First-principles data

At the hybrid DFT (HSE06) level, NaBS2O8 (P222) shows a calculated direct gap Eg^dir of 8.11 eV.
According to hybrid DFT (HSE06), Ba2AuSb (Fm-3m) has a calculated direct gap Eg^dir of 1.35 eV.
At the DFT (r2SCAN) level, MnFe2Se4 (I-4) shows a calculated direct gap Eg^dir of 1.06 eV.
At the r²SCAN+U level, AlFeLa2O6 (Cmmm) shows a calculated direct gap Eg^dir of 2.81 eV.
In experiments on HgSO4 (Pmn21), the density is 6.5 g/cm³. According to r²SCANh, HgSO4 (C2/c) has a calculated direct gap Eg^dir of 3.58 eV, a density of 6.04 g cm⁻³ and an energy relative to competing phases of 63 meV atom⁻¹.
According to hybrid DFT (HSE06), Ra2SnCl6 (P31m) has a calculated direct gap Eg^dir of 5.12 eV.
At the r²SCAN+U level, AlCoLa2O6 (Fm-3m) shows a calculated direct gap Eg^dir of 2.66 eV.
According to DFT (r2SCAN), AgK2F6 (I4/mmm) has a calculated direct gap Eg^dir of 0.55 eV.
In experiments on MnSb2O6 (P321), the band gap is 1.78 eV (nanostructure, photoacoustic spectroscopy). According to r²SCAN+U, rosiaite-type MnSb2O6 has a calculated direct gap Eg^dir of 2.06 eV.
At the HSEsol level, SnBaCs2I6 (P4/mmm) shows a calculated direct gap Eg^dir of 1.56 eV and a density of 4.02 g cm⁻³.
At the hybrid DFT (HSE06) level, HgAlF5 (Immm) shows a calculated direct gap Eg^dir of 5.10 eV.
At the hybrid DFT (HSE06) level, Y4Se5S (Pmc21) shows a calculated direct gap Eg^dir of 1.20 eV.